DFT results

At the r²SCAN+rVV10 level, CdPbO2 (P4/nmm, #129) (remark: doubtful) shows a harmonic average of the effective mass of holes over crystal directions of 1.154 m₀.

According to r²SCAN+rVV10, Hf2S3Te (P3m1) has a ΔH_f of -1.42 eV/atom.

At the vdW-DF-cx level, a nanosheet of Sn4S5Te2Se (remark: doubtful) shows a work function of 5.19 eV.

According to PBE0, BeSc2P2S (P-6m2) (at 1.5 GPa) has a computed electronic band gap of 1.78 eV.

At the DFT-PBE level, NaSmS2 (P4/mmm, #123) (-2.4% (001) biaxial strain, out-of-plane dimension fixed) shows a mean distance to the closest neighbouring atom of 2.792 Å, a d_min(Na–first shell) of 2.792 Å and a longest Na–X distance (X = first-shell neighbor) of 2.824 Å.

According to rev-vdW-DF2, WMoS3Te (P3m1, #156) has a length of lattice vector a of 3.253 Å, a cell length c of 12.80 Å, a density ρ of 7.126 g/cm^3 and a mean distance to the closest neighbouring atom of 2.472 Å.

According to DFT-PBEsol, Pt2PdNiSi4 (Pm, #6) (under 16 GPa pressure) has a DOS near E_F (about ±0.2 eV) of 0.253 states/eV per atom.

According to PET-OMat-S (machine-learned potential), anatase titanium dioxide has a minimum optical phonon frequency ω_min at the Γ point (imaginary modes negative) of 98.84 cm-1.

According to DFT-PBE, KO4I (I4_1/a, #88) has an electron effective mass of 0.75 m₀.

According to WC, Fe4AsP (P21/m) (no spin) (remark: doubtful: it includes the strain energy of another functional's geometry) has a relative energy vs. the run started from ferromagnetic order of 100.7 meV per Fe atom.

According to DFT-PBE, In5P3As2 (Cm) (-1.5% uniaxial strain along [001], other dimensions held) (remark: doubtful: the gap is so narrow that the bands may be crossed or inverted) has a computed minimum direct band gap of 0.079 eV. When In5P3As2 (alloy, F-43m) is measured, the band gap is 0.93 eV (film, 4 K, photoluminescence).

At the DFT-PBEsol level, Hf2Cd (I4/mmm, #139) shows a minimum optical phonon frequency ω_min at the Γ point (imaginary modes negative) of 90.06 cm-1.

At the DFT-PBE level, SnPbSi (Cm, #8) (cell parameters taken from SnGeSi) shows a mean distance to the closest neighbouring atom of 2.527 Å and a Pb-site bond length averaged over the 4 nearest neighbours of 2.604 Å.

At the revPBE level, CuAu-I ordered InGaAs2 (P-4m2) (-0.75% biaxial strain in the (001) plane) shows a minimum optical phonon frequency ω_min at the Γ point (imaginary modes negative) of 60.07 cm-1.

According to PET-OMat-S (machine-learned potential), HfMn3Fe3Ge6 (P2, #3) has a minimum optical phonon frequency ω_min at the Γ point (imaginary modes negative) of 73.87 cm-1.

At the DFT-PBEsol level, MgFeF4 (Cmmm, #65) (uniaxially strained by -2.25% along [001], zero transverse strain) shows a total magnetic moment per atom of 0.67 μ_B/atom.

According to PET-OMat-S (machine-learned potential), Fe3PtNi (P4mm, #99) has a G_Hill of 65.25 GPa, a Hill-averaged Young's modulus of 174.8 GPa, a c11 of 277.4 GPa, a c12 of 100.2 GPa, a c13 of 162.7 GPa and a c33 of 224.9 GPa.

According to DFT-PBE, YSc2Al2N5 (R3m, #160) (remark: doubtful: the gap is so narrow that the bands may be inverted) has a harmonic average of the effective mass of holes over crystal directions of 0.435 m₀.

At the DFT-PBEsol level, hafnium titanate (C2/m, #12) (ε_[010] = +3%, uniaxial) shows a longest Ti–X distance (X = first-shell neighbor) of 2.184 Å and a mean lateral strain ε_lat of -0.827 %.

According to DFT-PBEsol, CoNiGeSi (Pmmm, #47) (under 6 GPa pressure) has a length of lattice vector a of 2.791 Å, a b of 3.996 Å, a cell length c of 4.000 Å, a density ρ of 8.129 g/cm^3, a mean distance to the closest neighbouring atom of 2.437 Å and a d_min(Ge–first shell) of 2.437 Å.

According to MACE-MPA-0 (machine-learned potential), WSiC2 (P3m1, #156) (remark: without LO-TO splitting) has a highest optical phonon frequency at Γ of 732 cm-1.

At the DFT-PBE level, TiPdAgSi (F-43m) shows a DOS near E_F (about ±0.2 eV) of 0.640 states/eV per atom and a Fermi velocity averaged over the Fermi surface of 2.585 10⁵ m/s.

According to DFT-PBE, CaTiCo10 (P6/mmm, #191) (remark: doubtful) has a total magnetic moment per atom of 1.22 μ_B/atom.

According to DFT (LDA), Al2PAs (R3m) has a density ρ of 3.139 g/cm^3, a mean distance to the closest neighbouring atom of 2.375 Å, a length of lattice vector a of 3.910 Å, a cell length c of 19.16 Å and a smallest separation between any aluminum atom and another atom of 2.355 Å.

At the DFT-PBEsol level, NbWMo (Fmm2, #42) shows a length of lattice vector a of 3.175 Å, a b of 4.513 Å, a cell length c of 13.48 Å, a density ρ of 12.82 g/cm^3, a mean distance to the closest neighbouring atom of 2.715 Å and a d_min(Nb–first shell) of 2.759 Å.

According to DFT-PBE, mercury indium selenide (I-4, #82) (biaxial ε_∥ = -0.75%, (001) plane) has a computed electronic band gap of 0.61 eV. As measured, unstrained HgIn2Se4 (I-4) has a band gap of 1.58 eV (experimental column of Table 2).

According to PBE0@PBE, Rb2AgYCl6 (Fm-3m, #225) has a computed minimum direct band gap of 6.589 eV.

At the DFT-PBE level, TaNb2VO10 (Pm, #6) (under 3 GPa pressure) shows an electron effective mass of 1.72 m₀.

According to GFN1-xTB (tight binding), 21R-silicon carbide (R3m, #160) (sheared by +6.75% between the [0001] and [1-100] axes) (remark: doubtful) has an electron effective mass of 0.63 m₀. Experimentally, unstrained SiC (α, P63mc) has an electron mass of 0.6 m_e (averaged effective mass).

At the PBE0@PBE level, Na5AuO2S (P4/mmm) (-0.8% biaxial strain in the (001) plane) shows a computed minimum direct band gap of 4.272 eV.

At the DFT-PBE level, Cd2ZnTe3 (Imm2, #44) (ε_[001] = +1.5%, uniaxial) shows a V/N of 34.2 Å³/atom.

According to Stillinger-Weber (force field), Hg5Zn3S7Se (P3m1, #156) (-1.5% (11-20) biaxial strain, out-of-plane dimension fixed) has a strain energy E_s of 5.949 meV/atom and an average of the two in-plane principal stresses (tension taken as positive) of -2.813 GPa.